r²SCAN+rVV10 gives ordered Cd0.2Zn0.8Te in P3m1, #156 ((0001) biaxial strain, ε = -2%) a cell volume per atom of 28.5 A^3/atom.
HSE06 predicts that PbSr3Se4 in Pmmm, #47 has a cell volume per atom of 30.5 A^3/atom.
PBEsol predicts that GaAl3BAs5 in R3m has a cell volume per atom of 21.0 A^3/atom.
SevenNet-0+D3(BJ) (machine-learned potential) predicts that SnSiO4 in Pnc2 has a cell volume per atom of 10.3 A^3/atom.
PET-OMAD-S (machine-learned potential) predicts that Cd5STeSe3 in P1, #1 has a cell volume per atom of 28.5 A^3/atom.
PET-OMAD-S (machine-learned potential) predicts that ordered Ge0.5Si0.5C in P-4m2, #115 has a cell volume per atom of 11.1 A^3/atom.
PBEsol predicts that NiCu2SiS3Te in Cm, #8 has a cell volume per atom of 18.2 A^3/atom.
SOGGA gives Pd3TeSe5 in R3, #146 a cell volume per atom of 19.6 A^3/atom.
r2SCAN gives WGeSi in I4mm, #107 a cell volume per atom of 14.2 A^3/atom.
PBEsol gives ordered LiCl0.75Br0.25 in Pm-3m, #221 a cell volume per atom of 17.2 A^3/atom.
revTPSS gives MgCN2 in R-3m, #166 a cell volume per atom of 11.0 A^3/atom.
LDA predicts that VTiN in P3m1, #156 has a cell volume per atom of 10.9 A^3/atom.
r2SCAN predicts that Al4InCuO8 in F-43m, #216 has a cell volume per atom of 9.9 A^3/atom.
r2SCAN predicts that PbCdC4N4S4 in C2, #5 (remark: doubtful: it relaxed to a cell whose proportions differ from the given one's by over 8%) has a cell volume per atom of 20.2 A^3/atom.
HISS+SOC predicts that AlGaB2As4 in Amm2, #38 has a cell volume per atom of 17.7 A^3/atom.
Measurements on Co2Si (Pnma) find a volume of 10.89 Å³/atom (diffraction). AM05 gives Co2Si in P-62m, #189 a cell volume per atom of 10.8 A^3/atom.